Computed values

- ISSc [Pmmn, #59]: rVV10 (remark: it relaxed far from the starting structure) mean atomic volume 29.7 Å3/atom
- corundum-type Co<sub>4</sub>Nb<sub>2</sub>O<sub>9</sub>: r2SCAN+D3 (remark: D3 may have made this false) mean atomic volume 10.7 Å3/atom; vs expt.: volume 10.96 Å³/atom (diffraction)
- PbCl2-type barium iodide: optB88-vdW mean atomic volume 42.0 Å3/atom; vs expt.: volume 42.18 Å³/atom (diffraction)
- wurtzite-stannite CdCu<sub>2</sub>S<sub>4</sub>Si: HSE06 hybrid DFT mean atomic volume 19.5 Å3/atom; vs expt.: volume 19.24 Å³/atom (diffraction)
- Ge<sub>2</sub>Na<sub>2</sub>Se<sub>6</sub>Zn [I4/mcm, #140]: SCAN mean atomic volume 26.2 Å3/atom; vs expt.: volume 25.62 Å³/atom (293 K, diffraction)
- K2PdSe10 [Pbam]: rev-vdW-DF2 mean atomic volume 28.7 Å3/atom
- lithium gallium selenide [Pna2<sub>1</sub>, #33]: optB88-vdW mean atomic volume 23.8 Å3/atom; vs expt.: volume 22.98 Å³/atom (diffraction)
- copper diphosphide [P2<sub>1</sub>/c, #14]: OFR2 mean atomic volume 15.8 Å3/atom; vs expt.: volume 16.14 Å³/atom (diffraction)